Mg8PbSi3 (space group Pm-3m) by GGA-PBEsol => bulk modulus K 52 GPa
GaBNP (space group P3m1), +1.2% equibiaxial strain in (0001) by GGA-PBEsol => bulk modulus K 153 GPa
AlBAs2 (space group R3m), +1.6% equibiaxial strain in (0001) by GGA-PBEsol => bulk modulus K 82 GPa
InAl3P4 (space group I-42m) by GGA-PBEsol => bulk modulus K 82 GPa
L21 ScNi2In by GGA-PBEsol => bulk modulus K 135 GPa
scheelite strontium tungstate (space group I4_1/a) by PET-OMAD-S (machine-learned potential) => bulk modulus K 69 GPa; vs experiment: bulk modulus 64 GPa
β-mercury sulfide, pressure: 2 GPa by GGA-PBEsol => bulk modulus K 70 GPa; vs experiment: HgS (cinnabar, P3121) at ambient pressure: bulk modulus 19.4 GPa (powder, compressibility data)
Zr2VCN2 (space group P3m1) by GGA-PBEsol => bulk modulus K 266 GPa
ScB2C2 (space group P4/mbm) by GGA-PBEsol => bulk modulus K 195 GPa
CaF2 (space group Fm-3m) by GGA-PBEsol => bulk modulus K 87 GPa; vs experiment: bulk modulus 81 GPa (fluorite)
ZrSiC2 (space group P3m1), +2.4% uniaxial deformation along [11-20] by GGA-PBEsol => bulk modulus K 158 GPa
HgCdSeTe (space group Pmm2) by GGA-PBEsol => bulk modulus K 46 GPa
WIr2Cu (space group P4/mmm) by GGA-PBEsol => bulk modulus K 291 GPa
LaAg3B2 (space group P6/mmm) by PET-MAD-S 1.6 (machine-learned potential) => bulk modulus K 111 GPa
Ta3Mo (space group Fm-3m) by GGA-PBEsol => bulk modulus K 226 GPa
InMgBi (space group P4/nmm) by GGA-PBEsol => bulk modulus K 35 GPa
In2AlSb3 (space group I-4m2) by PET-OMAD-S (machine-learned potential) => bulk modulus K 46 GPa
InB3N4 (space group P-43m) by GFN1-xTB (tight binding) => bulk modulus K 249 GPa
InBP2 (space group R3m) by PET-OMAD-S (machine-learned potential) => bulk modulus K 88 GPa
In3P2As (space group I-4m2) by GGA-PBEsol => bulk modulus K 63 GPa
CoRuAl2 (space group P4/mmm), superlattice with 1/1 periodicity by r²SCAN => bulk modulus K 205 GPa
MoRuCo2 (space group P4/mmm) by GGA-PBEsol => bulk modulus K 302 GPa
SrGaSiH (space group P3m1) by GGA-PBEsol => bulk modulus K 56 GPa
LiH (space group Fm-3m) by LDA => bulk modulus K 41 GPa; vs experiment: bulk modulus 32.35 GPa (from measured elastic constants)
Nb3CN (space group R3m) by PET-OMat-S (machine-learned potential) => bulk modulus K 239 GPa
L12 Pd3Pt (space group Pm-3m) by GGA-PBEsol => bulk modulus K 229 GPa
CdAgSb (space group F-43m) by PET-OMAD-S (machine-learned potential) => bulk modulus K 68 GPa
Ti2PtAl (space group P3m1) by GGA-PBEsol => bulk modulus K 149 GPa
rock-salt strontium selenide (space group Fm-3m) by GGA-PBEsol => bulk modulus K 45 GPa; vs experiment: bulk modulus 45 GPa (powder, high-pressure X-ray diffraction)
AlMo3 (space group P4/mmm) by GGA-PBE => bulk modulus K 212 GPa
HfZr2N3 (space group I4/mmm) by PET-OMAD-S (machine-learned potential) => bulk modulus K 254 GPa
GaAl2NSb2 (space group Cm) by GGA-PBEsol => bulk modulus K 74 GPa